[DFT-PBEsol] TiMoN2O2 (C2/m), +1% (010) biaxial strain: distance from O to its farthest first-shell neighbor = 1.941 Å, strain component in the direction normal to (010) = -0.619 %
[MACE-MPA-0 (machine-learned potential)] Co7GeSi (P3m1): enthalpy of formation = -0.12 eV per atom
[PW91] B2AsSb (P3m1), -2.4% biaxial strain in the (0001) plane, other dimensions held: energy relative to the unstrained structure = 17.94 meV/atom, average in-plane stress (tensile positive) = -7.615 GPa
[SCAN] GaAl2Sb3 (Cc) (remark: doubtful: it includes the strain energy of another functional's geometry): energy relative to the Cm ordering = 0.188 meV/atom
[GW (G0W0 from PBE)] GeSiO4 (Cmmm), under +4.5% shear between [001] and [010]: calculated VBM–CBM gap = 5.01 eV
[PET-OMAD-S (machine-learned potential)] SC16 GaAs (Pa-3), under an applied pressure of 3 GPa: average volume per atom = 20.0 Å^3/atom; vs measured: GaAs (F-43m) at ambient pressure: volume 22.59 Å³/atom (diffraction)
[DFT-PBE] V2Rh3Ge (P6_3/mmc): magnetic moment per atom = 0.00 Bohr magnetons per atom
[PBE+D3(BJ)] WMo3S6Se2 (Cm), (100)-plane biaxial strain: +4.5%, cell clamped out of plane: calculated E_g (direct) = 0.919 eV